EAM (force field) gives Fe2 Pd7 Pt3 in #12 (remark: without LO-TO splitting) a highest-frequency Γ mode without LO–TO splitting of 229 1/cm.
PET-OMAD-S+D3(BJ) (machine-learned potential) gives BeZn3S3Se in Cm (remark: without LO-TO splitting) a highest-frequency Γ mode without LO–TO splitting of 547 1/cm.
PBEsol predicts that Ca2LiPt4Ge3 in P-4m2 (remark: without LO-TO splitting) has a highest-frequency Γ mode without LO–TO splitting of 397 1/cm.
r2SCAN gives Fe5 Hf1 in #216 (remark: without LO-TO splitting) a highest-frequency Γ mode without LO–TO splitting of 409 1/cm.
r2SCAN gives C1 Cu1 Mn1 Sc2 in #123 (remark: not the ground state; doubtful; without LO-TO splitting) a highest-frequency Γ mode without LO–TO splitting of 673 1/cm.
PBEsol gives ZnGeN2 in R3m (remark: without LO-TO splitting) a highest-frequency Γ mode without LO–TO splitting of 767 1/cm. In the lab, ZnGeN2 (Pna21) shows a highest zone-centre phonon of 785.9 cm⁻¹ (single crystal, polarized micro-Raman).
MACE-MPA-0 (machine-learned potential) gives Hf3 N7 V4 in #12 (remark: without LO-TO splitting) a highest-frequency Γ mode without LO–TO splitting of 641 1/cm.
PBEsol predicts that Ag5 Ta1 Zn4 in #123 (remark: without LO-TO splitting) has a highest-frequency Γ mode without LO–TO splitting of 182 1/cm.
PET-OMAD-S (machine-learned potential) predicts that Al2 In1 P2 Sb1 in #8 (remark: without LO-TO splitting) has a highest-frequency Γ mode without LO–TO splitting of 429 1/cm.
SevenNet-l3i5 (machine-learned potential) predicts that HgTl2PbBr4 in C2/m (remark: doubtful: it relaxed to a cell whose proportions differ from the given one's by over 8%; without LO-TO splitting) has a highest-frequency Γ mode without LO–TO splitting of 109 1/cm.
LDA gives gray As in R-3m (+2% uniaxial strain along [1-100]) (remark: without LO-TO splitting) a highest-frequency Γ mode without LO–TO splitting of 234 1/cm. Experiment gives unstrained As (R-3m) a highest zone-centre phonon of 255.7 cm⁻¹ (single crystal, Raman scattering at room temperature).
SevenNet-l3i5 (machine-learned potential) predicts that C4 Ge3 Pb3 in #160 (remark: doubtful: it relaxed to a cell whose proportions differ from the given one's by over 8%; without LO-TO splitting) has a highest-frequency Γ mode without LO–TO splitting of 831 1/cm.